GaAl<sub>5</sub>N<sub>3</sub>As<sub>3</sub> (P3m1) / PBEsol / incompressibility 103 GPa
BaAg<sub>2</sub>MoS<sub>4</sub> (I222) / BEEF-vdW (remark: not the ground state) / density of electronic states g(E) within roughly 0.2 eV on either side of the Fermi level 0.063 states/eV per atom / spin polarization ratio near the Fermi energy 20.71 % / largest local magnetic moment (spin contribution) 1.450 μB
K<sub>4</sub>AuHCl<sub>2</sub> (P2/m) / r2SCAN / CBM effective mass 0.55 mₑ
Mo2RuNi (P4/mmm) / OFR2 / calculated band-gap energy 0.00 eV
Ba6ZrSe8 (Fm-3m) / CAM-B3LYP / calculated band-gap energy 5.51 eV
YVO4 (Cmcm) / r2SCAN / average volume per atom 14.9 A^3/atom; vs expt.: YVO4 (I41/amd): volume = 13.28 Å³/atom (diffraction)
RbBaSb (P63/mmc) / r2SCAN (remark: doubtful: the gap is so narrow that the bands may be inverted) / reciprocal of the direction-averaged inverse hole effective mass 0.201 mₑ
CuScO2 (C2/m) / r2SCAN / average volume per atom 12.8 A^3/atom; vs expt.: CuScO2 (P63/mmc): volume = 12.78 Å³/atom (200 K, diffraction)
Pt2CdZn (Pmmm), on the lattice of Pt2AgZn / HSE06 / calculated band-gap energy 0.00 eV
PbSi4C5 (I-4m2) / GFN1-xTB (tight binding) / softest optical mode frequency at q = 0 (negative if unstable) 107.5 cm⁻¹
In2AlP3 (P3m1) / r2SCAN / lattice constant a 4.070 Å / lattice constant c 9.990 Å / volumetric mass density 4.050 g cm⁻³ / mean nearest-neighbor separation 2.455 Å
ScHf<sub>3</sub>Zr<sub>2</sub> (P-62m) / PBEsol / resistivity ρ at 300 K 39.4 μΩ-cm